[HSE06@PBE] Al₂As₂GaP in P3m1, No. 156, uniaxial strain ∥ [0001]: +0.5%: calculated direct gap E_g,dir = 2.184 eV
[GGA-PBEsol] Li₂MgMn₃O₈ in R3̄m, No. 166: a-axis lattice constant = 5.705 Å, length of lattice vector c = 14.51 Å, mass per unit volume = 4.033 g/cm³, average nearest-neighbor distance = 1.909 Å, shortest center-to-vertex distance in the Mn coordination polyhedron = 1.889 Å, maximum first-shell bond length around manganese = 1.935 Å
[GGA-PBEsol] Ga₃In₂N₆Y in P3m1, No. 156: a-axis lattice constant = 3.393 Å, length of lattice vector c = 16.58 Å, mass per unit volume = 6.144 g/cm³, average nearest-neighbor distance = 2.003 Å, shortest center-to-vertex distance in the Y coordination polyhedron = 2.146 Å, maximum first-shell bond length around yttrium = 2.289 Å
[GGA-PBEsol] CaO₆Sn₂Sr in P4/mmm, No. 123: B_0 = 159 GPa
[PBE+U] Zn2Cr2MnO8 in P21/c: a-axis lattice constant = 5.353 Å, lattice constant b = 8.803 Å, length of lattice vector c = 8.857 Å, cell angle beta (conventional cell) = 118.0 deg
[revPBE] O₈Ti₃Zr in Cm, No. 8, biaxial ε_∥ = -2%, (100) plane (remark: doubtful): electron effective mass m* = 1.80 m_e
[GGA-PBEsol] AsGa₃NP in Cm, No. 8: shortest center-to-vertex distance in the Ga coordination polyhedron = 1.955 Å, maximum first-shell bond length around gallium = 2.431 Å
[GGA-PBE] CdZnSeTe in P3m1: softest optical mode frequency at q = 0 (negative if unstable) = -27.71 cm⁻¹
[GGA-PBEsol] Cu₂GaInO₄ in P2/m, No. 10: B_0 = 148 GPa
[PBE+U] Cr₃Li₄NiO₈ in C2/m, No. 12: magnetic moment = 0.62 Bohr magnetons per atom
[LAK] Si3GeO8 in P2: calculated band-gap energy = 5.21 eV
[r2SCAN+rVV10] AgBiClP in Pmn2₁, No. 31, uniaxial strain ∥ [100]: +1.5%: strain energy per atom = 0.918 meV per atom, uniaxial stress (+ tensile, − compressive) = 0.836 GPa
[HSE] SnGeSe2, sheet, -1% uniaxial strain along a shortest lattice vector (remark: doubtful: the k-points may have missed a band edge, or a crossing of bands): calculated direct gap E_g,dir = 1.714 eV
[GGA-PBE] Hf₃N₂O₃ in Cmcm, No. 63, uniaxial strain ∥ [001]: +1.5%: calculated band-gap energy = 3.25 eV
[mBJ] Ag2PbGeTe4 in Ama2: calculated band-gap energy = 1.00 eV
[GLLB-SC] Sb₂SnTe₄, ultrathin sheet: hole effective mass m_h* harmonically averaged over directions = 0.186 m_e
[MACE-MPA-0 (machine-learned potential)] Sc2HfO5 in Cmc21: average volume per atom = 13.7 Å³ per atom
[revPBE] AlGaN₂ in P3m1, No. 156: calculated direct gap E_g,dir = 2.675 eV
[MACE-MPA-0 (machine-learned potential)] C₂TaTi in P4/mmm, No. 123 (remark: without LO-TO splitting): ω_max(Γ) = 588 cm⁻¹
[optB88-vdW] zinc-blende CdS in F-43m: Poisson's ratio from the Hill-averaged bulk and shear moduli = 0.373, polycrystalline longitudinal sound velocity = 4.141 km/s, polycrystalline transverse sound velocity = 1.864 km/s, θ_D^el = 211.1 K [expt.: CdS (P63mc): longitudinal speed of sound = 4.5 km/s (single crystal, 300 K, piezoelectrically active mode); CdS (hexagonal, P63mc): Poisson's ratio = 0.38 (polycrystal, 293 K), Debye temperature = 215 K; CdS (hexagonal, class 6mm, P63mc): transverse speed of sound = 1800 m/s (piezoelectrically stiffened shear mode v4D)]
[WC] wurtzite gallium nitride in P6₃mc, No. 186: average volume per atom = 11.8 Å³ per atom [expt.: volume = 11.52 Å³/atom (diffraction)]
[PET-OMat-S (machine-learned potential)] As₃Cd₂Cs₅ in I4/mmm, No. 139: B_0 = 18 GPa
[GGA-PBEsol] titanium dioxide in P6₂22, No. 180, strained +4.5% in shear between [11̄00] and [112̄0]: strain energy per atom = 2.412 meV per atom, σ_shear = 0.875 GPa
[MACE-MPA-0 (machine-learned potential)] BeO₂Zn in P3m1, No. 156: formation energy = -2.06 eV/atom